C2NbV (P-6m2, No. 187) by PBEsol → density of states within about 0.2 eV of the Fermi energy 0.488 states/eV per atom, average electron speed at the Fermi level 4.354 10⁵ m/s
NiSb2 (Pnnm) by rev-vdW-DF2 → density of states within about 0.2 eV of the Fermi energy 0.449 states/eV per atom
diamond-cubic Ge by PBEsol → density of states within about 0.2 eV of the Fermi energy 0.018 states/eV per atom, G_Hill 48.00 GPa, aggregate Young's modulus Y (VRH) 116.3 GPa, C11 114.4 GPa, C12 43.67 GPa, C44 58.91 GPa [measured: shear modulus 53.82 GPa (cubic, 298 K), Young's modulus 130 GPa, C11 129.8 GPa (single crystal, 298 K), C12 48.3 GPa (single crystal, 298 K), C44 67.7 GPa (diamond structure, 298 K)]
C54 Si2Ti, at 3 GPa by r2SCAN → density of states within about 0.2 eV of the Fermi energy 0.336 states/eV per atom, melting point 1870 K [measured: Si2Ti (rhombic, Fddd) at ambient pressure: melting point 1470 °C]
CeO3V (Pm-3m, No. 221) by PBEsol → density of states within about 0.2 eV of the Fermi energy 1.546 states/eV per atom, degree of spin polarisation around E_F 71.74 %, highest spin moment of any atom 0.983 μ_B
KLaCd2O4 (P4/mmm) by PBE+D3 → density of states within about 0.2 eV of the Fermi energy 0.089 states/eV per atom
Hg (P6/mmm, No. 191), +1.6% uniaxial strain along [0001], other dimensions held by LDA (remark: doubtful) → density of states within about 0.2 eV of the Fermi energy 0.168 states/eV per atom
Ag3Sb (Pmmn, No. 59) by PBE → density of states within about 0.2 eV of the Fermi energy 0.226 states/eV per atom
Ta (Fm-3m) by PBE → density of states within about 0.2 eV of the Fermi energy 1.227 states/eV per atom, average electron speed at the Fermi level 5.522 10⁵ m/s, energy relative to the body-centred cubic (bcc) structure 238.5 meV/atom
NZr (P63/mmc, No. 194), +1% uniaxial strain along [0001], other dimensions held by r2SCAN → density of states within about 0.2 eV of the Fermi energy 0.331 states/eV per atom, average electron speed at the Fermi level 4.906 10⁵ m/s, strain energy per atom 2.053 meV/atom, axial stress under uniaxial loading (tensile positive) 5.386 GPa
CoFe2Mn (Pmmm, No. 47) by PBE+D2 (remark: doubtful) → density of states within about 0.2 eV of the Fermi energy 1.051 states/eV per atom, average electron speed at the Fermi level 2.924 10⁵ m/s, degree of spin polarisation around E_F -21.02 %, highest spin moment of any atom 2.255 μ_B
WNbSe2Te2 (P3m1) by rev-vdW-DF2 → density of states within about 0.2 eV of the Fermi energy 0.583 states/eV per atom
FeNi3 (Pmmn, No. 59), +3% biaxial strain in the (001) plane, other dimensions held by PBE → density of states within about 0.2 eV of the Fermi energy 0.978 states/eV per atom, degree of spin polarisation around E_F -66.71 %, highest spin moment of any atom 2.887 μ_B, average in-plane normal stress (+ tensile, − compressive) 11.27 GPa [measured: unstrained FeNi3 (Pm-3m): ordered moment 2.75 μB (for Fe, neutron diffraction)]
Heusler Co2FeGe by PBE (remark: doubtful) → density of states within about 0.2 eV of the Fermi energy 0.739 states/eV per atom, degree of spin polarisation around E_F -47.39 %
Al2Co (P-3m1, No. 164) by PBEsol → density of states within about 0.2 eV of the Fermi energy 0.604 states/eV per atom, average electron speed at the Fermi level 4.635 10⁵ m/s, degree of spin polarisation around E_F -5.60 %, highest spin moment of any atom 0.469 μ_B, polarization-averaged intraband plasma energy 5.775 eV, free-carrier plasma energy in the ab plane 5.403 eV
rock-salt AsHo by PBE (remark: not the ground state) → density of states within about 0.2 eV of the Fermi energy 8.467 states/eV per atom, average electron speed at the Fermi level 0.307 10⁵ m/s, degree of spin polarisation around E_F -97.45 %, highest spin moment of any atom 3.738 μ_B
Sn3Si3C2 (P3m1) by PBE → density of states within about 0.2 eV of the Fermi energy 0.371 states/eV per atom
AlRh (R-3m, No. 166), on the lattice of CoAl by PBE → density of states within about 0.2 eV of the Fermi energy 0.543 states/eV per atom, average electron speed at the Fermi level 6.540 10⁵ m/s
C2ScTlZn (P-4m2, No. 115) by rev-vdW-DF2 (remark: doubtful) → density of states within about 0.2 eV of the Fermi energy 0.223 states/eV per atom
CSnTi2 MAX phase by rSCAN → density of states within about 0.2 eV of the Fermi energy 0.422 states/eV per atom
Cd3Pb3Y2 (P-6m2, No. 187) by LDA → density of states within about 0.2 eV of the Fermi energy 0.473 states/eV per atom
ordered Ge0.75Sn0.25 (P-4m2, No. 115), +2% biaxial strain in the (100) plane by PBE → density of states within about 0.2 eV of the Fermi energy 0.083 states/eV per atom, strain energy per atom 6.869 meV/atom, average in-plane normal stress (+ tensile, − compressive) 2.067 GPa
AlFePtRh (Pmmm, No. 47) by LDA → density of states within about 0.2 eV of the Fermi energy 0.979 states/eV per atom, average electron speed at the Fermi level 2.532 10⁵ m/s, degree of spin polarisation around E_F -72.91 %, highest spin moment of any atom 2.976 μ_B
Cu3Fe (P4/mmm, No. 123) by r2SCAN → density of states within about 0.2 eV of the Fermi energy 0.535 states/eV per atom, average electron speed at the Fermi level 5.284 10⁵ m/s, degree of spin polarisation around E_F -49.40 %, highest spin moment of any atom 2.928 μ_B
C4Hf5Mo (P-3m1, No. 164), at 4 GPa by LAK → density of states within about 0.2 eV of the Fermi energy 0.333 states/eV per atom
CN3Ti4 (Cmmm, No. 65) by PBE → density of states within about 0.2 eV of the Fermi energy 0.372 states/eV per atom
CrRuPt2Cd2 (R3m) by RPBE (remark: doubtful) → density of states within about 0.2 eV of the Fermi energy 0.676 states/eV per atom, degree of spin polarisation around E_F 26.25 %, highest spin moment of any atom 3.620 μ_B
BiO3Ru (P4mm, No. 99) by LDA → density of states within about 0.2 eV of the Fermi energy 0.527 states/eV per atom
Al2Ru (P4/mmm, No. 123) by MS2 → density of states within about 0.2 eV of the Fermi energy 0.355 states/eV per atom, average electron speed at the Fermi level 8.410 10⁵ m/s
CsCl-type RuSi, -1% biaxial strain in the (001) plane by PBE → density of states within about 0.2 eV of the Fermi energy 0.115 states/eV per atom
Cd3In (I4/mmm, No. 139), at 8 GPa by PBE → density of states within about 0.2 eV of the Fermi energy 0.316 states/eV per atom, average electron speed at the Fermi level 14.47 10⁵ m/s
HfWO4 (P4/mmm) by SCAN → density of states within about 0.2 eV of the Fermi energy 0.621 states/eV per atom